MACE-MPA-0 (machine-learned potential) predicts that B2 TiPt (space group Pm-3m) has an average volume per atom of 16 Å^3/atom. Experimentally, it has a volume of 16.26 Å³/atom (diffraction).

DD-r2SCANH gives C4H3BrN2 (space group P21/c) (at 1 GPa) a theoretical band-gap energy of 5.8 eV.

AM05 predicts that Ge4Ni4Zr3 (space group Immm) (+3% shear strain between [100] and [010]) has a theoretical band-gap energy of 0.0 eV.

HSE06 hybrid DFT gives GeMn8 (space group I4/mmm) (+0.8% biaxial strain in the (001) plane) a DOS within ~0.2 eV of E_F of 0.523 states/eV per atom, a total energy per atom referenced to zero strain of 1.572 meV atom⁻¹ and a ⟨σ_∥⟩ (tension positive) of 2.598 GPa.

DFT (PBEsol) predicts that AlGaIn2S4 (space group P1) (on the lattice of In2AlGaSe4) has a theoretical band-gap energy of 0.9 eV.

DFT (PBEsol) predicts that ordered In0.5Ga0.5Bi (space group C2/m) (+0.8% biaxial strain in the (001) plane) has a DOS within ~0.2 eV of E_F of 0.482 states/eV per atom, a total energy per atom referenced to zero strain of 0.765 meV atom⁻¹ and a ⟨σ_∥⟩ (tension positive) of 0.530 GPa.

r2SCAN meta-GGA gives Hf2O8TiV (space group C222) (+2% biaxial strain in the (100) plane) a length of lattice vector a of 5.328 Å, a b-axis length of 10.24 Å, a unit-cell parameter c of 5.612 Å, a mass density of 6.333 g/cm3, an average nearest-neighbour interatomic distance of 1.971 Å and a distance from vanadium to the closest atom in its first coordination shell of 1.952 Å.

CHGNet 0.3.0 (machine-learned potential) gives CrSO6 (space group P4/mmm) (remark: without LO-TO splitting) a highest Γ-point phonon frequency of 1144 1/cm.

rev-vdW-DF2 gives FeI4Li (space group P2/m) (spins alternating (010) planes) an average volume per atom of 31 Å^3/atom.

DFT (PBEsol) predicts that AlGaNi2Sn (space group P2/m) has a formation energy of -0.4 eV atom⁻¹.

GLLB-SC predicts that Al5AsGaP5 (space group Pmm2) (+2.25% shear strain between [001] and [010]) has a theoretical E_g (direct) of 2.488 eV.

DFT-LDA gives AlGaO2Sr6 (space group P4/mmm) (P4/mmm order with 67% unlike pairs) a DOS within ~0.4 eV of E_F of 0.712 states/eV per atom.